| Formula | Space group | System | Method | Remark | Largest local spin magnetic moment μ_spin [Bohr magnetons] | experiment |
|---|---|---|---|---|---|---|
| EuS | Fm-3m | (001) face, 5.7 Å film | PBEsol | - | 6.597 | - |
| NaTiWO4 | P3m1 | 2D form, 1 layer | HSE06 | - | 0.367 | - |
| MoOS | F-43m | (110) face, 5.9 Å film | HSE06 | - | 2.144 | - |
| MnS | R-3m | - | r2SCAN+rVV10 | - | 4.301 | MnS (α, Fm-3m): ordered moment = 5 μB (for Mn, 4.2 K) |
| MnFe2Al | Immm | under +0.75% of biaxial strain in the (100) plane ({110} on the underlying cubic axes) | LDA | - | 2.057 | - |
| polar corundum GaFeO3 | - | - | r2SCAN+rVV10 | not the ground state | 4.141 | GaFeO3 (Pna21): ordered moment = 4.5 μB (for Fe, Fe2 site) |
| KBa3Ru2O9 | P6_3/mmc | - | r2SCAN | - | 1.177 | - |
| Mn2NiAg | P4/mmm | (110) face, 6.1 Å film | PBE | - | 3.784 | - |
| ZnSiN2 | R3m | V_N⁰ (next to 1 Si), 28-atom cell | PBE+D4+U | - | 0.130 | - |
| LiCrSSe | R3m | - | AM05 | - | 2.798 | - |
| HgCr2S4 | I41/amd | - | BLYP | - | 2.813 | HgCr2S4 (Fd-3m): ordered moment = 2.71 μB (for Cr, 4.2 K) |
| Cd2AlCr3S8 | R-3m | - | WC | - | 2.899 | - |